Computed values

At the BEEF-vdW level, anatase HfO<sub>2</sub> (-1% strain applied along the [001] axis) shows an E(ε) − E(0) of 0.682 meV atom⁻¹ and a longitudinal stress in uniaxial tension (+) or compression (−) of -1.395 GPa.

According to SCAN, Zr2InAl [P4/mmm] (-1% biaxial strain in the (100) plane) has a mean atomic volume of 20.1 Å^3/atom.

At the GGA-PBEsol level, tetragonal PrMnSi [P4/nmm, #129] (using the PrRhSi cell parameters) shows a frequency of the lowest Γ-point optical mode (negative values denote imaginary frequencies) of 63.08 cm-1.

According to RPA@r2SCAN, tetragonal ScRh<sub>2</sub>PtB [P4/mmm, #123] has an E<sub>f</sub> of -0.79 eV/atom.

According to GGA-PBEsol, CaAg2SiS3Se [P1] has a G<sub>VRH</sub> of 12.52 GPa, a Young's modulus (Voigt–Reuss–Hill average) of 34.47 GPa, an isotropic Poisson ratio (VRH) of 0.376, a longitudinal sound speed in the polycrystalline material of 3.743 km/s and an isotropic aggregate V<sub>S</sub> of 1.668 km/s.

According to AM05, orthorhombic ZrTiMo<sub>2</sub>N<sub>4</sub> [Pmmm, #47] (remark: doubtful: it includes the strain energy of another functional's geometry) has an E<sub>f</sub> of -1.20 eV/atom.

At the HSE level, monoclinic Sr<sub>2</sub>Zn<sub>4</sub>AlInSi<sub>2</sub> [C2, #5] shows an E<sub>f</sub> of -0.31 eV/atom.

According to GGA-PBEsol, tetragonal NbNi<sub>2</sub>Si<sub>3</sub> [P-4m2, #115] has a DOS within ~0.2 eV of E<sub>F</sub> of 0.525 states/eV per atom, a G<sub>VRH</sub> of 65.45 GPa, a Young's modulus (Voigt–Reuss–Hill average) of 173.3 GPa, an elastic stiffness constant C<sub>11</sub> of 271.7 GPa, an elastic stiffness constant C<sub>12</sub> of 66.93 GPa and an elastic stiffness constant C<sub>13</sub> of 136.1 GPa.

At the r²SCAN level, rhombohedral NbSiC<sub>2</sub> [R3m, #160] shows a DOS within ~0.2 eV of E<sub>F</sub> of 0.445 states/eV per atom, an avg. Fermi velocity v<sub>F</sub> of 3.362 10⁵ m/s, a direction-averaged Drude plasma frequency of 3.753 eV, an intraband plasma energy for polarisation parallel to the basal plane of 3.795 eV, an ω<sub>p</sub> ∥ c of 3.669 eV and a direction-averaged resistivity scaling figure of merit (ρ<sub>0λ</sub>) of 14.51 10⁻¹⁶ Ω m².

According to mBEEF, monoclinic CsRbK<sub>2</sub>Au<sub>2</sub>Bi<sub>2</sub> [Pm, #6] (remark: doubtful) has a m<sub>h</sub>* (harmonic average over directions) of 1.521 m0.

At the r²SCAN level, rhombohedral Nb<sub>2</sub>AlC [R-3m, #166] shows a frequency of the lowest Γ-point optical mode (negative values denote imaginary frequencies) of 159.9 cm-1.

According to r²SCAN, rhombohedral LiPtF<sub>6</sub> [R-3, #148] has a ρ of 5.348 g/cm³, a mean NN distance of 1.989 Å and a c of 6.868 Å. In experiments on it, a = 5.024, c = 13.623 Å.